Formula	Space group	Case	Theory	Remark	Result	measured
SrRu2HfO6	Fm-3m, No. 225	-	SevenNet-0 (machine-learned potential)	-	min. optical phonon freq. at Γ (imag. as negative) -378.8 cm^-1	-
Ge7Si5	P3m1, No. 156	+1.5% biaxial strain in the (10-10) plane	DFT (r2SCAN)	-	lattice constant c 19.73 angstrom; density 4.066 g/cm^3; average nearest-neighbor distance ⟨dNN⟩ 2.410 angstrom; shortest Si–X distance (X in the first shell) 2.390 angstrom; maximum distance from Si to its first-shell neighbors 2.453 angstrom; strain component in the direction normal to (10-10) -0.560 %	-
Nb3Cr2N5	C2/m, No. 12	+1.2% biaxial strain in the (100) plane	DFT-PBE	-	maximum distance from N to its first-shell neighbors 2.257 angstrom; strain component in the direction normal to (100) -0.979 %	-
Sc5Al2N7	R-3m	+1% biaxial strain in the (0001) plane	DFT-PBE	-	unit cell dimension a 3.145 angstrom; lattice constant c 53.14 angstrom; density 4.123 g/cm^3; average nearest-neighbor distance ⟨dNN⟩ 2.205 angstrom; shortest N–X distance (X in the first shell) 2.136 angstrom; maximum distance from N to its first-shell neighbors 2.242 angstrom	-
C	Fd-3m	-0.75% biaxial strain in the (111) plane	DFT-PBE	-	average volume per atom 5.6 Å3/atom	unstrained C (Fd-3m): volume 5.67 Å³/atom (293 K, diffraction)
Sc2GeHfO7	Cm, No. 8	-	HSE03	-	theoretical minimum direct band gap 6.105 eV	-
Mg6GaSb	P-6m2, No. 187	-	PET-OMAD-S (machine-learned potential)	-	formation energy per atom -0.12 eV per atom	-
MgCrO2	P4/mmm	-	DFT-PBEsol	not the ground state	density 4.488 g/cm^3; average nearest-neighbor distance ⟨dNN⟩ 1.996 angstrom; unit cell dimension a 3.752 angstrom; lattice constant c 2.846 angstrom; average Cr-site bond length (4 nearest neighbors) 1.876 angstrom	-
Mg10LiPb	P-62m	-	PET-OMat-S (machine-learned potential)	-	average volume per atom 23.1 Å3/atom	-
Na2PdC2	P-3m1	-1.2% biaxial strain in the (0001) plane	DFT-PBEsol	-	unit cell dimension a 4.405 angstrom; lattice constant c 5.217 angstrom; density 3.341 g/cm^3; average nearest-neighbor distance ⟨dNN⟩ 1.940 angstrom; shortest C–X distance (X in the first shell) 1.269 angstrom; maximum distance from C to its first-shell neighbors 1.269 angstrom	unstrained Na2PdC2 (P-3m1): a = 4.464 Å (powder diffraction)
Pd3Sn	Pmmn, No. 59	-	DFT-PBE	-	average volume per atom 16.8 Å3/atom	Pd3Sn (Pm-3m): volume 15.71 Å³/atom (diffraction)
GaB7N6P2	Cm, No. 8	-	PBE+D3(BJ)	-	average volume per atom 10.6 Å3/atom	-
21R-SiC	R3m	-1% uniaxial strain along [0001]	MEAM (force field)	-	E(ε) − E(0) 1.522 meV/atom; axial stress under uniaxial loading (tensile positive) -4.709 GPa	-
Li2ThN2	P-3, No. 147	at 9 GPa	HSEsol	-	theoretical minimum direct band gap 3.338 eV	-
InAlO3	R32	+3% uniaxial strain along [1-100]	DFT-PBEsol	-	average volume per atom 10.7 Å3/atom	-
ordered W0.75Mo0.25S2	P-6m2, No. 187	+1.2% biaxial strain in the (0001) plane	PBE+D3(BJ)	-	me* 0.66 m_e	-
NaInO2	R-3m, No. 166	-	DFT-PBEsol	without LO-TO splitting	ω_max(Γ) 533 cm^-1	-
NbRe	Cmmm	-	DFT-PBE	-	density 14.23 g/cm^3; average nearest-neighbor distance ⟨dNN⟩ 2.762 angstrom; unit cell dimension a 3.187 angstrom; unit-cell edge length b 4.531 angstrom; lattice constant c 4.511 angstrom; average Re-site bond length (8 nearest neighbors) 2.766 angstrom	Nb0.5Re0.5 (alloy, σ, P42/mnm): density 14.4 g/cm³
NaAgO	F-43m, No. 216	-	DFT-PBEsol	-	average volume per atom 14.5 Å3/atom	NaAgO (I-4m2): volume 17.37 Å³/atom (diffraction)
Mn4NiZn5	Cmmm, No. 65	+1% biaxial strain in the (001) plane	DFT-PBEsol	-	theoretical energy band gap 0.00 eV	-
Rb4FeGe2O7	P-1, No. 2	-	PBE+U	-	largest local magnetic moment (spin contribution) 3.730 μ_B	-
rocksalt CdTe	Fm-3m, No. 225	-	DFT-PBEsol	-	transverse elastic wave velocity in the polycrystal 1.718 km/s; Debye temperature from elastic constants 191.2 K	CdTe (zinc blende, F-43m): Debye temperature 163 K (from elastic constants); CdTe (zincblende, F-43m): transverse speed of sound 1.7 km/s (300 K)
ordered Ga0.5Al0.5N	P3m1, No. 156	+1.5% biaxial strain in the (11-20) plane	DFT-PBEsol	-	theoretical minimum direct band gap 2.564 eV	-
ordered In0.5Ga0.5Se	I222, No. 23	-	RPBE	-	min. optical phonon freq. at Γ (imag. as negative) -37.76 cm^-1	-